Calculated properties

- BaZrS3 (space group Cmc21): DFT-r2SCAN mean atomic volume 26.1 Å³ per atom
- CrCs2O4 (space group P2_1/m): DFT-r2SCAN mean atomic volume 24.3 Å³ per atom [observed: CrCs2O4 (Pnma): volume 20.71 Å³/atom (diffraction)]
- AgBiO3 (space group R-3): DFT-PBE mean atomic volume 15.4 Å³ per atom [observed: volume 14.81 Å³/atom (diffraction)]
- NiCoAs2 (space group P-3m1): DFT-r2SCAN mean atomic volume 13.8 Å³ per atom
- RuRhCa2O6 (space group C2/m): DFT-r2SCAN mean atomic volume 11.1 Å³ per atom
- CuTbSi (space group P6_3/mmc): DFT-r2SCAN mean atomic volume 18.7 Å³ per atom
- CoCs2F5 (space group Fmm2): DFT-r2SCAN mean atomic volume 23.8 Å³ per atom
- VMgSi2O6 (space group R3): r2SCAN+U mean atomic volume 9.0 Å³ per atom
- Cu12Ni3Li5 (space group R3m): DFT-r2SCAN mean atomic volume 11.5 Å³ per atom
- ZrYS2 (space group P4/mmm): DFT-r2SCAN mean atomic volume 19.4 Å³ per atom
- Gd8O8Br3 (space group C2/m): r2SCAN+rVV10 mean atomic volume 19.8 Å³ per atom
- MgAgCsI4 (space group I222): r2SCAN+rVV10 mean atomic volume 43.0 Å³ per atom
- TlSmSe2 (space group R-3m): DFT-PBE mean atomic volume 30.7 Å³ per atom
- ScZr7Co16In8 (space group I4mm): DFT-r2SCAN mean atomic volume 15.6 Å³ per atom
- Re2CsP2 (space group I4/mmm): DFT-r2SCAN mean atomic volume 22.6 Å³ per atom
- Mn2Cs3P2H (space group I4/mmm): DFT-r2SCAN mean atomic volume 29.4 Å³ per atom
- MnLa2BaTe5 (space group I4/mcm): DFT-PBE mean atomic volume 33.6 Å³ per atom
- Mn2Na2S3 (space group P2_1/m): DFT-PBE mean atomic volume 22.8 Å³ per atom
- YBe2F7 (space group Cmmm): DFT-PBE mean atomic volume 21.5 Å³ per atom
- Cs2PtIrO6 (space group P-3m1): DFT-r2SCAN mean atomic volume 18.7 Å³ per atom
- NbZr2C (space group P6_3/mmc): DFT-r2SCAN mean atomic volume 17.5 Å³ per atom
- GdRbSiS4 (space group P2_1): r2SCAN+rVV10 mean atomic volume 25.4 Å³ per atom
- HgSe (space group P3221): DFT-PBE mean atomic volume 30.0 Å³ per atom [observed: HgSe (F-43m): volume 27.98 Å³/atom (diffraction)]
- Cr2KO4 (space group C2/m): DFT-PBE mean atomic volume 13.3 Å³ per atom
- SmAgTe2 (space group P-3m1): DFT-r2SCAN mean atomic volume 29.7 Å³ per atom
- SrGeN2 (space group I-42d): DFT-HSE06 mean atomic volume 14.3 Å³ per atom
- ZnCuMg (space group P6_3/mmc): DFT-r2SCAN mean atomic volume 15.0 Å³ per atom
- RuCs2Cl6 (space group I4/mmm): r2SCAN+rVV10 mean atomic volume 28.8 Å³ per atom
- BaCsCl3 (space group Cmcm): DFT-PBE mean atomic volume 39.7 Å³ per atom
- Tl2GeTe5 (space group I4/mcm), no spin: r2SCAN+rVV10 mean atomic volume 32.5 Å³ per atom
- BiY2O3Br3 (space group P4/nmm): r2SCAN+rVV10 mean atomic volume 20.4 Å³ per atom
- LaThS2 (space group R-3m): DFT-r2SCAN mean atomic volume 24.4 Å³ per atom